Sr2PBr (I41/amd)
functional: r2SCAN meta-GGA
computed E$_{gap}$: 1.55 eV

Rb$_{3}$K$_{3}$Te$_{2}$SSe$_{3}$ (No. 146)
functional: HSE06 hybrid DFT
density ρ: 3.120 g/cc
mean NN distance: 2.922 angstrom
cell length a: 9.366 angstrom
c lattice constant: 18.87 angstrom
avg. NN distance (Te): 2.593 angstrom
avg. NN distance (S): 2.285 angstrom

rhombohedral InSe, ε$_{biax}$ = +1.2% in the (0001) plane
functional: rev-vdW-DF2
mean atomic volume: 30.3 Å3/atom

cubic BAs (F-43m), +1.12% shear strain between [110] and [001]
functional: GAM
strain-induced change in total energy: 0.857 meV atom⁻¹
shear stress σ$_{s}$: 1.775 GPa

LaLiSTe (No. 166)
functional: BEEF-vdW
remark: without LO-TO splitting
highest Γ-point phonon frequency: 335 cm-1

RbCrF$_{6}$ (No. 148), biaxially strained by -3.6% in the (0001) plane, cell otherwise fixed
functional: GGA-PBEsol
net spin moment: 0.12 Bohr magnetons per atom

LuTiGe (No. 129)
functional: r²SCAN+SOC
density of states within about 0.2 eV of the Fermi energy: 0.722 states/eV per atom

stannite Cu$_{2}$CdGeSe$_{4}$ (No. 121)
functional: r²SCAN+D3(BJ)-ATM
mean atomic volume: 22.8 Å3/atom

RuLaBa2O6 (P-1), biaxially strained by +1% in the (100) plane, cell otherwise fixed
functional: r²SCAN+rVV10
remark: not the ground state
highest spin moment of any atom: 1.824 μB
strain-induced change in total energy: 2.834 meV atom⁻¹
mean in-plane normal stress in the tension-positive convention: 2.850 GPa
expt.: unstrained RuLaBa2O6 (P-1): ordered moment = 1.96 μB (powder, for Ru, neutron diffraction)

Ca$_{2}$InSbO$_{6}$ (No. 12), ε$_{biax}$ = -1.6% in the (100) plane
functional: optPBE-vdW
mean atomic volume: 12.9 Å3/atom

SrGeAs2O8 (C2/m), on the lattice of SrGeP2O8
functional: vdW-DF3-opt1
computed E$_{gap}$: 2.76 eV

HfNF (No. 166)
functional: GGA-PBEsol
remark: without LO-TO splitting
highest Γ-point phonon frequency: 618 cm-1

BiSc2NaO6 (R3), 4 GPa
functional: HSE06 hybrid DFT
cell length a: 5.423 angstrom
c lattice constant: 14.50 angstrom
density ρ: 5.637 g/cc
mean NN distance: 2.067 angstrom
shortest center-to-vertex distance in the Sc coordination polyhedron: 2.018 angstrom
first-shell Sc bond distance (max.): 2.223 angstrom

InGa$_{5}$P$_{6}$ (No. 146)
functional: r2SCAN meta-GGA
remark: without LO-TO splitting
highest Γ-point phonon frequency: 385 cm-1

Ba$_{3}$BeN$_{2}$O (No. 123)
functional: GGA-PBEsol
lowest zone-centre optic mode frequency (negative when imaginary): -45.02 cm-1

Zr$_{3}$HfZn$_{4}$ (No. 123)
functional: HSE06 hybrid DFT
formation energy per atom: -0.27 eV/atom